Computed values

* AgSbF$_{6}$ [R-3], at 3 GPa: r²SCAN static ε$_{r}$ 5.0
* KNa$_{3}$TiS$_{4}$ [P-43m]: GGA-PBEsol static ε$_{r}$ 9.2
* ScGe2TaO6 [Amm2]: GGA-PBEsol static ε$_{r}$ 25.3
* zircon LuVO$_{4}$, -1.2% uniaxial strain along [001]: GGA-PBEsol static ε$_{r}$ 11.5
* HfZr$_{2}$PbO$_{8}$ [I-42m], at 5 GPa: r²SCAN static ε$_{r}$ 54.5
* chalcopyrite-type ZnSiP$_{2}$, -1% uniaxial strain along [110]: r²SCAN static ε$_{r}$ 11.2 [observed: unstrained ZnSiP2 (I-42d): static permittivity 11.52 (average over crystal directions)]
* Cs$_{2}$MgH$_{4}$ [I4/mmm]: GGA-PBEsol static ε$_{r}$ 8.8
* BaSr$_{2}$O$_{3}$ [Immm]: GGA-PBEsol (remark: doubtful: two programs disagree under PBEsol) static ε$_{r}$ 34.1